1. monoclinic Mo2W5 (C2/m, no. 12), -2.4% biaxial strain in the (010) plane: DFT (PBE) density of states within about 0.2 eV of the Fermi level 0.503 states/eV per atom, energy relative to the unstrained cell 30.22 meV/atom, mean in-plane stress, positive in tension -13.38 GPa
2. cubic Ag2InLu (Fm-3m, no. 225): vdW-DF-C09 (remark: doubtful: it includes the strain energy of another functional's geometry) formation energy -0.3 eV/atom
3. orthorhombic AuCl2Na (Amm2, no. 38): DFT (PBEsol) formation energy -0.8 eV/atom
4. Al: DFT (PBE) density of states within about 0.2 eV of the Fermi level 0.395 states/eV per atom, mean Fermi velocity 15.12 10⁵ m/s, shear modulus (Hill average) 30.92 GPa, Young's modulus (Hill average) 81.94 GPa, elastic constant C11 113.2 GPa, elastic constant C12 60.32 GPa [measured: shear modulus 25 GPa (approximate), Young's modulus 70 GPa (fcc), C11 107 GPa (cubic, single crystal, 298 K), C12 60.41 GPa (single crystal, 300 K)]
5. hexagonal Li3P: GW (G₀W₀@PBE) theoretical band gap 1.5 eV
6. monoclinic ordered Ge0.75Si0.25 (C2/m, no. 12), +1% uniaxial strain along [001]: Tersoff (force field) (remark: without LO-TO splitting) highest zone-center phonon 492 cm-1
7. orthorhombic CdMgO4Zn2 (Amm2, no. 38), -1.2% biaxial strain in the (001) plane: PBEsol+D3 hole mass (harmonic mean over directions) 0.520 m_e, energy relative to the unstrained cell 2.295 meV/atom, mean in-plane stress, positive in tension -2.329 GPa
8. AuSbS2 (P4mm), +2.4% uniaxial strain along [110], other dimensions held: PBE+D3(BJ) density of states within about 0.2 eV of the Fermi level 0.233 states/eV per atom, mean Fermi velocity 10.36 10⁵ m/s, uniaxial stress, positive in tension 3.712 GPa